DFT results

Mo6As5P [P-62m] by DFT-r2SCAN → mean density of states in a window of roughly ±0.4 eV centred on E_F 0.435 states/eV per atom
hexagonal LiIO3, +1.6% biaxial strain parallel to (0001) by PET-OMAD-S+D3(BJ) (machine-learned potential) (remark: without LO-TO splitting) → maximum zone-center phonon frequency (no LO-TO splitting) 728 cm⁻¹ [expt.: unstrained LiIO3 (P63): highest zone-centre phonon = 848 cm⁻¹ (single crystal, E1 polar mode, Raman)]
La4Se3O4 [Amm2], -2.4% biaxial strain parallel to (010) by DFT-HSE06 → calculated E_g 1.83 eV [expt.: unstrained La4Se3O4 (Amm2): band gap = 1.9 eV (powder, diffuse reflectance)]
SrZn2F6 (strontium zinc fluoride) [C2/m], -2.4% biaxial strain parallel to (001) by DFT-PBEsol → V/N 14.3 Å³ per atom
L12 TaCo3 [Pm-3m], +1.5% biaxial strain parallel to (001) by DFT-r2SCAN → V/N 11.9 Å³ per atom [expt.: unstrained TaCo3 (Pm-3m): volume = 12.36 Å³/atom (diffraction)]
BaSeI [Immm] by DFT-PBEsol (remark: doubtful) → hole effective mass (harmonic mean over directions) 1.900 m₀
ScIn2GaN4 (scandium indium gallium nitride) [Pmm2] by DSH → calculated E_g 1.41 eV
In2Al3P4Sb [R3m] by DFT-PBEsol → electron effective mass 0.12 m₀
Cs3Au2Cl (cesium gold chloride) [Immm] by DFT-PBEsol → wavenumber of the lowest-lying optical phonon at the Brillouin zone centre (negative if imaginary) 23.95 cm⁻¹, orientationally averaged electronic relative permittivity ε_r,∞ 3.526, directionally averaged long-wavelength refractive index 1.878
intermetallic HfPtZn [P-62m] by TASK → mean density of states in a window of roughly ±0.4 eV centred on E_F 0.507 states/eV per atom
MgCdGe2As4 [I-4], at 3 GPa by DFT-HSE06 → V/N 23.9 Å³ per atom
ZrTiPd [P4/nmm] by r2SCAN+SOC → mean density of states in a window of roughly ±0.2 eV centred on E_F 0.802 states/eV per atom